GGA-PBE run on ordered Zr0.5Ti0.5S2 [Pmmn], substitutional vanadium impurity at the Ti site, 1 in 4 finished: net spin moment of the cell = 1 μB, largest spin moment on one atom = 0.860 μB
r²SCAN run on LaP3O9 [C222_1], neutral V_{O} defect (site 4 of 5), 26-atom cell finished: mean outward shift of the defect site's first shell of neighbours = -0.179 Å, largest shift of a host atom = 0.276 Å
GGA-PBE run on (001)-oriented baddeleyite-type TiO2 surface [P2_1/c], 7.4 Å film finished: ionization potential = 7.68 eV [measured: TiO2 (P42/mnm): ionisation energy = 7.36 eV (single crystal, (001) face, photoelectron spectroscopy)]
r²SCAN+D4 run on ordered CdSe0.75Te0.25 [P3m1], Sb_{Cd} defect (site 2 of 4), 1 in 16 (remark: doubtful: the moment doesn't fit the electron count, so bands are partly filled on this k-mesh) finished: net spin moment of the cell = 0.773 μB, largest spin moment on one atom = 0.221 μB
r²SCAN run on ZrTi2SnTe8 [P2/m] (remark: doubtful: it includes the strain energy of another functional's geometry) finished: energy of formation = -0.65 eV per atom
GGA-PBEsol run on (110)-oriented zinc blende CuBr surface, 7.9 Å film finished: mean distance to the nearest neighbour = 2.387 Å, distance between the film's outermost nuclei = 5.832 Å, shortest distance between two atoms = 2.381 Å
SevenNet-0 (machine-learned potential) run on Li9Al4 [P-1], Hg substituting for Al (site 1 of 2), 1 in 8 finished: substitution energy = -0.35 eV
r²SCAN+D3(BJ) run on SnC7 [P-43m], Al_{Sn} defect, 1 in 4 finished: substitution energy = -4.54 eV
r²SCAN run on GeSi3C3Sn [P3m1], (11-20) surface, 6.8 Å film (remark: doubtful: it includes the strain energy of another functional's geometry) finished: surface energy = 1.01 J/m²
GGA-PBE run on (11-20)-oriented BaZrO2 surface [R3m], 5.6 Å film finished: surface energy = 0.09 J/m²
GGA-PBE run on SnC3Si12 [P3m1] finished: density of states within about 0.4 eV of the Fermi level = 0.138 states/eV per atom, energy of mixing from SnSi3 and CSi3 in the P3m1 structure = 38.59 meV/atom
MACE-MPA-0+D3(BJ) (machine-learned potential) run on LaLuO3 [P3m1] (remark: without LO-TO splitting) finished: top optical phonon = 515 cm⁻¹
GGA-PBEsol run on (001)-oriented W2MoSi6 surface [C222], 19.8 Å film finished: surface energy = 2.25 J/m²
GGA-PBE run on Ti6Ir7Al16 [Fm-3m] (remark: doubtful) finished: density of states within about 0.4 eV of the Fermi level = 0.469 states/eV per atom
SevenNet-l3i5+D3(BJ) (machine-learned potential) run on CuGaPCl [R3m] finished: volume = 19.6 Å³ per atom
GGA-PBE run on ZrV2N3 [P-3m1], (10-10) surface, 5.2 Å film (remark: doubtful: it includes the strain energy of another functional's geometry) finished: surface energy = 1.97 J/m²